DFT results

NiMgO2 (R-3m); r2SCAN+U; theoretical band gap: 3.92 eV
Y2Si3O3N4 (P21); DD-RSH-CAM with spin-orbit coupling; theoretical band gap: 5.62 eV
CuAl5 (P4/mmm); r2SCAN; theoretical band gap: 0.00 eV
rock-salt MnO (Fm-3m); HSE06; theoretical band gap: 2.94 eV; vs measured: band gap = 3.7 eV
BaZn2O3 (Cmc21); DD-RSH-CAM with spin-orbit coupling; theoretical band gap: 5.06 eV
BiOSe (I4/mmm); HSE06; theoretical band gap: 1.06 eV
LiGaPO4F (P-1); G0W0 with spin-orbit coupling; theoretical band gap: 8.36 eV
MnRh7Se36Cl24 (P1); HSE06; theoretical band gap: 1.12 eV
GaAu7Ba4F32 (P1); HSE06; theoretical band gap: 4.57 eV
BiAl(BO3)2 (C2); r2SCAN; theoretical band gap: 4.64 eV
ordered Mg0.2Zn0.8Te (I-4m2); HSE06; theoretical band gap: 2.41 eV
Sn4FeZn3P16O48 (P2); HSE06; theoretical band gap: 4.23 eV
ZnMg2S3 (Cc); G0W0 with spin-orbit coupling; theoretical band gap: 4.82 eV
YSbSe3 (Pnma); G0W0 with spin-orbit coupling; theoretical band gap: 1.50 eV
CuAgS (Pnma); HSE06; theoretical band gap: 1.22 eV; vs measured: CuAgS (room-temperature orthorhombic (beta), Cmc21): band gap = 0.9 eV (optical diffuse reflectance)
ReSn8Pt7S8 (P1); r2SCAN; theoretical band gap: 0.16 eV